Computed values

Within RPBE, tetragonal BaYMn2O5 [P4/mmm, No. 123] (+2.4% uniaxial strain along [001]) (remark: not the ground state) is found to have an electronic density of states near the Fermi level (within about 0.2 eV) of 0.228 states/eV per atom, a spin polarization near E_F of 28.84 % and a highest spin moment of any atom of 3.620 μ_B. In experiments on unstrained BaYMn2O5 (P4/nmm), the ordered moment is 3.91 μB (for Mn, powder neutron diffraction).
tetragonal Ba2TiTaO6 [P4/mmm, No. 123] was studied in PBE+U, where its electronic density of states near the Fermi level (within about 0.2 eV) equals 0.237 states/eV per atom.
Within WC, Ag [Im-3m] is found to have an electronic density of states near the Fermi level (within about 0.2 eV) of 0.279 states/eV per atom and an average Fermi velocity of 13.76 10⁵ m/s.
tetragonal CsPb4As3 [P4/mmm, No. 123] was studied in DFT (PBE), where its electronic density of states near the Fermi level (within about 0.2 eV) equals 0.230 states/eV per atom.
Within PBE+SOC, Pd2SeTe [P-6m2] (+2% biaxial strain in the (0001) plane) is found to have an electronic density of states near the Fermi level (within about 0.2 eV) of 0.590 states/eV per atom.
Within PW91, NiFe [C2/m] (+3% uniaxial strain along [010]) is found to have an electronic density of states near the Fermi level (within about 0.2 eV) of 0.971 states/eV per atom, an average Fermi velocity of 2.598 10⁵ m/s, a spin polarization near E_F of -65.32 % and a highest spin moment of any atom of 2.578 μ_B. As measured, unstrained NiFe (alloy, Fm-3m) has an ordered moment of 2.6 μB (for Fe, neutron diffuse scattering).
Within DFT (r2SCAN), SnV3Ge4 [P-43m] (on the lattice of SnSi3Ge4) is found to have an electronic density of states near the Fermi level (within about 0.2 eV) of 0.761 states/eV per atom, a spin polarization near E_F of 98.51 % and a highest spin moment of any atom of 1.167 μ_B.
CrRuCN [R3m] was studied in AM05, where its electronic density of states near the Fermi level (within about 0.2 eV) equals 0.807 states/eV per atom, its average Fermi velocity equals 1.673 10⁵ m/s, its spin polarization near E_F equals 48.69 % and its highest spin moment of any atom equals 1.759 μ_B.
orthorhombic Pd3AlPb2I2 [Imm2, No. 44] was studied in r2SCAN+rVV10 (remark: doubtful: the k-mesh, or the interpolation on it, may be too coarse), where its electronic density of states near the Fermi level (within about 0.2 eV) equals 0.319 states/eV per atom.
hexagonal Lu3Mn3Ga2Si [P-6, No. 174] (-3% biaxial strain in the (0001) plane) was studied in DFT (PBEsol), where its electronic density of states near the Fermi level (within about 0.2 eV) equals 0.902 states/eV per atom, its spin polarization near E_F equals -22.66 %, its highest spin moment of any atom equals 2.405 μ_B, its strain energy equals 11.86 meV/atom and its mean in-plane stress σ_∥ (positive = tensile) equals -3.651 GPa.
Within DFT (PBE), MnP-type NiSi [Pnma] (at 4 GPa) is found to have an electronic density of states near the Fermi level (within about 0.2 eV) of 0.264 states/eV per atom.
Within r2SCAN+rVV10, cubic ThFe2 [Fd-3m, No. 227] (at 6 GPa) is found to have an electronic density of states near the Fermi level (within about 0.2 eV) of 1.054 states/eV per atom, a spin polarization near E_F of -44.95 % and a highest spin moment of any atom of 2.345 μ_B.
trigonal RhAl [P3m1, No. 156] was studied in DFT (r2SCAN), where its electronic density of states near the Fermi level (within about 0.2 eV) equals 0.652 states/eV per atom and its average Fermi velocity equals 4.978 10⁵ m/s.
rhombohedral WNbCN [R3m, No. 160] was studied in DFT-LDA, where its electronic density of states near the Fermi level (within about 0.2 eV) equals 0.367 states/eV per atom and its average Fermi velocity equals 5.979 10⁵ m/s.
Within DFT (PBEsol), cubic Pt [Fm-3m, No. 225] is found to have an electronic density of states near the Fermi level (within about 0.2 eV) of 1.776 states/eV per atom, an average Fermi velocity of 4.315 10⁵ m/s, a G_H of 66.72 GPa, a Hill-averaged Young's modulus of 185.8 GPa, an elastic stiffness constant C44 of 78.46 GPa and an aggregate shear-wave velocity V_S of 1.760 km/s. Experiment gives Pt (Fm-3m) a shear modulus of 61 GPa (fcc), a Young's modulus of 170 GPa (fcc, 293 K), a C44 of 76.5 GPa (single crystal, 300 K) and a transverse speed of sound of 1730 m/s (293 K).
InScO3 [Pm-3m] was studied in vdW-DF-C09, where its electronic density of states near the Fermi level (within about 0.2 eV) equals 0.529 states/eV per atom.
Within DFT-LDA, hexagonal MoReS2Se2 [P-6m2, No. 187] (+1.6% biaxial strain in the (0001) plane, other dimensions held) is found to have an electronic density of states near the Fermi level (within about 0.2 eV) of 0.461 states/eV per atom.
YAuH2O4 [Pm] was studied in DFT (r2SCAN), where its electronic density of states near the Fermi level (within about 0.2 eV) equals 0.298 states/eV per atom.
hexagonal Ti6SnSb [P-6m2, No. 187] (at 7.5 GPa) was studied in DFT (PBE), where its electronic density of states near the Fermi level (within about 0.2 eV) equals 1.167 states/eV per atom.
Within DFT-LDA, monoclinic InAl3As4 [P2/m, No. 10] (at 7.5 GPa) is found to have an electronic density of states near the Fermi level (within about 0.2 eV) of 0.257 states/eV per atom.
GaCrP [P-62m] was studied in DFT-LDA, where its electronic density of states near the Fermi level (within about 0.2 eV) equals 0.830 states/eV per atom and its highest spin moment of any atom equals 0.000 μ_B.
Within AM05, TaTi3Si3Ge [Pmm2] (+1.2% biaxial strain in the (001) plane) is found to have an electronic density of states near the Fermi level (within about 0.2 eV) of 0.611 states/eV per atom.
MnFe2Pd [P-6m2] (on the lattice of MnFe2Co) was studied in DFT (PBE), where its electronic density of states near the Fermi level (within about 0.2 eV) equals 1.160 states/eV per atom, its average Fermi velocity equals 2.985 10⁵ m/s, its spin polarization near E_F equals -21.18 %, its highest spin moment of any atom equals 0.481 μ_B, its Drude ħω_p (rms average over x, y and z) equals 5.699 eV and its bare in-plane plasma frequency ω_p,ab equals 6.419 eV.
B2 AgZn was studied in PBE+D3(BJ), where its electronic density of states near the Fermi level (within about 0.2 eV) equals 0.239 states/eV per atom, its average Fermi velocity equals 14.31 10⁵ m/s, its G_H equals 29.11 GPa, its Hill-averaged Young's modulus equals 80.33 GPa, its elastic stiffness constant C11 equals 119.7 GPa and its elastic stiffness constant C12 equals 107.0 GPa. When it is measured, the C11 is 101.9 GPa (ultrasonic pulse-echo data of Matsuo 1980).